Calculated properties

With r2SCAN meta-GGA, we obtain for Ba₃ZnMn₂O₆ [#5] an average volume per atom of 17.0 Å³ per atom.

With r2SCAN+rVV10, we obtain for Tl₃SbO₃ [#186] an average volume per atom of 20.9 Å³ per atom.

Calculations on Gd2YbTlN [P4/mmm] with r2SCAN meta-GGA yield an average volume per atom of 22.8 Å³ per atom.

With r2SCAN+U+rVV10, we obtain for Ba₂Cr(BO₃)₂ [#12] an average volume per atom of 13.2 Å³ per atom.

With r2SCAN+U, we obtain for Co₂As₂O₇ [#12] an average volume per atom of 10.3 Å³ per atom. Experimentally, Co2As2O7 (P-1) has a volume of 11.81 Å³/atom (295 K, diffraction).

With r2SCAN meta-GGA, we obtain for UCoB₂ [#62] an average volume per atom of 11.2 Å³ per atom.

Calculations on NaHgO [P4/nmm] with HSE06 hybrid DFT yield an average volume per atom of 22.3 Å³ per atom.

Calculations on Pb2O3 [P63] with r2SCAN meta-GGA yield an average volume per atom of 19.7 Å³ per atom. In the lab, Pb2O3 (P21/c) shows a volume of 15.28 Å³/atom (diffraction).